## cubic Laves phase PbAu2, (001) plane strained biaxially by +1.6%, remaining dimensions unchanged
r²SCAN results
remark: without LO-TO splitting
highest phonon wavenumber at q = 0 (without LO–TO splitting): 159 cm-1

## orthorhombic WTi (No. 65)
PET-MAD-S 1.6 (machine-learned potential) results
remark: without LO-TO splitting
highest phonon wavenumber at q = 0 (without LO–TO splitting): 226 cm-1

## orthorhombic Ga2BAs3 (No. 44), (010) plane strained biaxially by -3%, remaining dimensions unchanged
DFT-LDA results
remark: without LO-TO splitting
highest phonon wavenumber at q = 0 (without LO–TO splitting): 649 cm-1

## hexagonal BiTeCl (bismuth tellurochloride) (No. 186)
MACE-MPA-0+D3(BJ) (machine-learned potential) results
remark: without LO-TO splitting
highest phonon wavenumber at q = 0 (without LO–TO splitting): 215 cm-1

## trigonal PtS2 (platinum disulfide) (No. 164), (0001) biaxial strain, ε = -1.6%
DFT-LDA results
remark: without LO-TO splitting
highest phonon wavenumber at q = 0 (without LO–TO splitting): 342 cm-1
observed: PtS2 (P-3m1): highest zone-centre phonon 343 cm⁻¹ (film, Raman)

## tetragonal AlZn2V (No. 123)
DFT-LDA results
remark: without LO-TO splitting
highest phonon wavenumber at q = 0 (without LO–TO splitting): 352 cm-1

## rocksalt hafnium nitride (No. 225)
PET-OMat-S (machine-learned potential) results
remark: without LO-TO splitting
highest phonon wavenumber at q = 0 (without LO–TO splitting): 475 cm-1

## rhombohedral PdPt4 (No. 166)
EAM (force field) results
remark: without LO-TO splitting
highest phonon wavenumber at q = 0 (without LO–TO splitting): 182 cm-1

## tetragonal TaK3O8 (No. 121), (001) plane strained biaxially by +1.5%, remaining dimensions unchanged
r²SCAN results
remark: without LO-TO splitting
highest phonon wavenumber at q = 0 (without LO–TO splitting): 899 cm-1
observed: unstrained TaK3O8 (I-42m): highest zone-centre phonon 833 cm⁻¹ (powder, room-temperature Raman)

## cubic PtAu2Ag (No. 216)
PET-MAD-S 1.6 (machine-learned potential) results
remark: without LO-TO splitting
highest phonon wavenumber at q = 0 (without LO–TO splitting): 144 cm-1

## cubic RhMn3N (No. 221), pressurized to 3 GPa
PBE+rVV10L results
remark: without LO-TO splitting
highest phonon wavenumber at q = 0 (without LO–TO splitting): 608 cm-1

## tetragonal ordered CdSe0.5Te0.5 (No. 115), (001) biaxial strain, ε = +3%
Stillinger-Weber (force field) results
remark: without LO-TO splitting
highest phonon wavenumber at q = 0 (without LO–TO splitting): 237 cm-1

## pyrite-type platinum diantimonide
r²SCAN results
remark: without LO-TO splitting
highest phonon wavenumber at q = 0 (without LO–TO splitting): 202 cm-1
observed: highest zone-centre phonon 202 cm⁻¹ (single crystal, 295 K, far-infrared reflectivity)

## hexagonal TiSiO4 (titanium orthosilicate) (No. 187)
rigid-ion Morse (force field) results
remark: without LO-TO splitting
highest phonon wavenumber at q = 0 (without LO–TO splitting): 1066 cm-1

## orthorhombic GePN3 (No. 38)
DFT-LDA results
remark: without LO-TO splitting
highest phonon wavenumber at q = 0 (without LO–TO splitting): 1102 cm-1

## β1-ZnPd, [100] axis strained uniaxially by +2%
r²SCAN results
remark: without LO-TO splitting
highest phonon wavenumber at q = 0 (without LO–TO splitting): 201 cm-1